Simulation summary

* hexagonal AcN (space group P63mc, No. 186): r2SCAN, harmonic lowest Γ-point optical phonon frequency (r2SCAN, negative if imaginary) 65 cm^-1, r2SCAN maximum zone-center phonon frequency without the nonanalytic correction 391 cm^-1, min. cell-doubling phonon freq. (r2SCAN, imaginary as negative) 44 cm^-1, largest-magnitude imaginary frequency in the r2SCAN phonon spectrum (shown as negative, 0 if none) 0 cm^-1, highest phonon frequency calculated with r²SCAN 495 cm^-1, centre of gravity of the r²SCAN vibrational density of states 221 cm^-1
* Li4CeSn2 (space group R-3m): LDA calculated density 4.72 g/cm³
* Sn2(BO3)Cl (space group P321): r2SCAN+rVV10 calculated density 4.45 g/cm³, E_hull (compound itself excluded from the hull) 24 meV/atom, atomisation energy per atom 5.10 eV per atom
* calcite-type MgCO3: r2SCAN, on the structure from HSE06 ion-clamped dielectric constant from the r2SCAN meta-GGA 2.65
* monoclinic HfCaNa2O4 (space group Cm, No. 8): HSE computed E_gap 5.61 eV
* monoclinic Nb3ZnLiO9 (space group Cc, No. 9): r²SCAN calculated density 5.06 g/cm³, atomisation energy per atom 6.09 eV per atom
* half-Heusler SnAuSc: r²SCAN calculated density 8.87 g/cm³, E_hull (compound itself excluded from the hull) -165 meV/atom, atomisation energy per atom 4.39 eV per atom
* tetragonal SnPbLi2S4 (space group I-42m, No. 121): r2SCAN+rVV10 magnetization M 0.00 μ_B/atom
* trigonal MoZr4Sb (space group P-3m1, No. 164): r²SCAN magnetization M 0.38 μ_B/atom
* triclinic C4H3ON (space group P-1, No. 2): the Bethe-Salpeter equation (on r2SCAN's bands) S_1 exciton binding energy (BSE) 1.097 eV, splitting between the lowest singlet and the lowest bright exciton 142 meV, offset above S_1 of the lowest singlet exciton that is not optically dark 0.000 meV, first bright exciton's total oscillator strength 5.33 per nm³, oscillator strength of the first bright exciton along its strongest polarization direction 16.0 per nm³, exciton singlet–triplet splitting 458.7 meV
* hexagonal RhNiThH (space group P-6m2, No. 187): r²SCAN (remark: the magnetic order is undecided) maximum local moment m_max 0.54 Bohr magnetons, magnetization 0.00 T, abs(P(E_F)) 0.0 %, FM stabilisation energy against the most favourable competing order -1 meV per magnetic atom
* cubic Rh3ThB (space group Pm-3m, No. 221): r²SCAN absorption length at 30.4 nm (TDDFT) 15.0 nm, absorption length at 58.4 nm (TDDFT) 5.4 nm, 30.4 nm reflectivity calculated with time-dependent DFT 2.22 %, 58.4 nm reflectivity calculated with time-dependent DFT 16.4 %
* tetragonal Cu2BaSb2 (space group I4/mmm, No. 139): r2SCAN, for the best-conducting or the mean polarisation (remark: above a zero of ε1 at 0.62 eV that is too damped to count) lowest plasmon resonance energy (max-conductivity or avg. polarization) 12.49 eV
* tetragonal CuTlSe (space group P4/nmm, No. 129): HSE computed E_g^dir 1.42 eV
* monoclinic Sn2HgBr6 (space group C2/m, No. 12): r2SCAN+rVV10 (remark: without LO-TO splitting) highest-frequency Γ mode without LO–TO splitting 162 cm^-1
* hexagonal BiKRb2 (space group P63/mmc, No. 194): r2SCAN+rVV10 V/N 47.8 A^3/atom
* orthorhombic Nb2O3BrCl3 (space group Pna21, No. 33): HSE computed E_g^dir 3.21 eV
* monoclinic Mg2SbO6H3 (space group Cm, No. 8): r2SCAN+rVV10 calculated density 3.93 g/cm³, atomisation energy per atom 4.48 eV per atom
* orthorhombic GeBrF (space group Pnma, No. 62): the Bethe-Salpeter equation (on r2SCAN's bands) S_1 exciton binding energy (BSE) 0.818 eV, splitting between the lowest singlet and the lowest bright exciton 4 meV, first bright exciton's total oscillator strength 12.51 per nm³, oscillator strength of the first bright exciton along its strongest polarization direction 37.5 per nm³, exciton singlet–triplet splitting 404.3 meV
* rhombohedral CaNa2Ge2O6 (space group R-3, No. 148): a learned potential, harmonic, on a structure that the potential relaxed and DFT didn't lowest Γ-point optical phonon frequency from a machine-learned potential (negative if imaginary) 23 cm^-1, ML-potential frequency of the top Gamma-point phonon excluding the LO shift 970 cm^-1, lowest vibrational wavenumber among modes that double the unit cell (machine-learned force field, negative when imaginary) -59 cm^-1, wavenumber of the largest imaginary mode from a machine-learned force field (written as negative, 0 if absent) -59 cm^-1
* double perovskite YNaCs2I6 (space group Fm-3m, No. 225): r²SCAN computed E_gap 3.58 eV [experiment: YNaCs2I6 (P21/c): optical gap = 3.65 eV (powder, diffuse reflectance)]
* LuNiCd5 (space group Cmcm): r²SCAN magnetization M 0.00 μ_B/atom
* rhombohedral RhAlLa2O6 (space group R-3, No. 148): r²SCAN magnetization M 0.00 μ_B/atom
* rhombohedral Ti4Mg4C3O5 (space group R-3m, No. 166): r²SCAN computed E_gap 0.00 eV
* orthorhombic AlLiSiSe4 (space group I222, No. 23): r2SCAN+rVV10, for one domain at 0 K absolute c-axis piezoelectric strain coefficient d_33 0.0 pC/N
* tetragonal AgNaSe (space group P4/nmm, No. 129): HSE computed E_gap 0.97 eV
* hexagonal Be2Tc (space group P-62m, No. 189): r²SCAN magnetization M 0.35 μ_B/atom
* tetragonal Rh8MgY2Li (space group P-4m2, No. 115): PBEsol with the coupling to phonons Sommerfeld coefficient 50.93 mJ/(mol K²)
* Li2Hg2Te3 (space group Imm2): r²SCAN magnetization M 0.00 μ_B/atom
* ScCoGa5 (space group P4/mmm): phonons alone in PBEsol, at 300 K electron λ_mfp(300 K) 11.6 nm
* Nb2O5 (space group Fmm2), no spin: r²SCAN heat of formation -2.87 eV per atom [experiment: Nb2O5 (phase not stated): formation enthalpy = -1900 kJ/mol (298 K)]
* tetragonal TaKN2 (space group I-42d, No. 122), gap: own, wavelength: 589, thickness: 500: r2SCAN with independent particles and r2SCAN's gap, at 589 nm sub-direct-gap refractive index n(589 nm) 2.50, optical birefringence at λ = 589 nm (provided ħω is below the direct bandgap) 0.037